Computed values

* MoRh6Sn [P4/mmm]: LDA (remark: doubtful: it includes the strain energy of another functional's geometry) heat of formation -0.3 eV atom⁻¹
* SnTiSe4 [P-42c], pressurized to 3 GPa: GGA-PBEsol calculated bandgap 0.0 eV
* Mo5Cr [C2/m], uniaxial ε_[010] = +1%, ε⊥ = 0: MACE-MPA-0 (machine-learned potential) elastic strain energy 2.263 meV atom⁻¹, σ (uniaxial, tension positive) 4.751 GPa
* SnCl2 [Fm-3m]: rev-vdW-DF2 cell volume per atom 27 Å^3/atom; vs experiment: SnCl2 (Pnma): volume = 26.49 Å³/atom (diffraction)
* rhombohedral Ba2BiTaO6: HSE calculated minimum direct energy gap 3.639 eV, median photon energy hν for optical transitions 7.979 eV; vs experiment: Ba2BiTaO6 (R-3): band gap = 3.2 eV (film, 40 nm, optical absorption)
* Ru2PtNiAl4 [P4mm], on the lattice of Ru2CoNiAl4: r²SCAN+rVV10 DOS within ~0.2 eV of EF 0.345 states/eV per atom
* Ta2WMo6 [C2/m]: MACE-MPA-0 (machine-learned potential) heat of formation -0.1 eV atom⁻¹
* Hg4Se3S [P-1]: r²SCAN+D3(BJ) heat of formation -0.2 eV atom⁻¹
* Cd3SbI3 [Pm]: GGA-PBEsol heat of formation -0.5 eV atom⁻¹
* Nb2Re2STe7 [P3m1]: rVV10 heat of formation -0.2 eV atom⁻¹
* TlTiSe2 [C2/c]: GGA-PBEsol maximum local spin moment 0.787 μB
* Ni6Au2SnPb11 [Pm]: r²SCAN+rVV10 heat of formation 0.0 eV atom⁻¹
* CoPt6Sn [P4/mmm], -1% biaxial strain in the (001) plane: GGA-PBEsol (remark: doubtful) MAE (positive for easy axis) -0.038 meV atom⁻¹, magnetocrystalline anisotropy energy per unit volume (positive values favor an easy axis) -0.411 MJ/m³
* ordered TiGa0.5Al1.5 [R-3m]: r²SCAN+SOC heat of formation -0.4 eV atom⁻¹
* 87R-SiC, under biaxial strain of +2.4% in the (11-20) plane: HSE calculated minimum direct energy gap 3.946 eV, elastic strain energy 20.82 meV atom⁻¹, average of the two in-plane principal stresses (tension taken as positive) 13.06 GPa; vs experiment: unstrained SiC (cubic, F-43m): smallest direct gap = 6.0 eV (300 K)
* WTa5Ag2 [P-4m2]: HSE heat of formation 0.4 eV atom⁻¹
* RbHg2AlTe4 [I222]: HSE cell volume per atom 39 Å^3/atom
* chalcopyrite CuAlSe2 [I-42d]: optB86b-vdW+U directional harmonic mean hole mass ⟨1/mh*⟩⁻¹ 0.389 m_e
* V2CrFe [Fm-3m], fixed V2MoFe cell: OFR2 (remark: doubtful) mean carrier speed at the Fermi energy 2.698 10⁵ m/s
* LaIrSbO6 [P312], under biaxial strain of -4.5% in the (0001) plane: MS-B86bl total magnetic moment per atom 0.1 μB per atom
* Cu2Sc3AlO8 [R-3m]: SevenNet-l3i5 (machine-learned potential) elastic constant C44 34.57 GPa, Voigt-Reuss-Hill Poisson ratio ν_VRH 0.348, isotropic aggregate VP 6.574 km s⁻¹, vt (polycrystal) 3.176 km s⁻¹, ΘD (elastic) 470.4 K
* CaNiF6 [R-3], biaxially strained by +3.6% in the (11-20) plane, cell otherwise fixed: PBEsol+U calculated bandgap 2.0 eV
* Mg3Cd3Se5Te [P3m1]: PET-OMat-S (machine-learned potential) (remark: without LO-TO splitting) top zone-centre optical mode 291 cm^-1
* Fe4Pd4Co5 [I4/m]: GGA-PBEsol cell volume per atom 12 Å^3/atom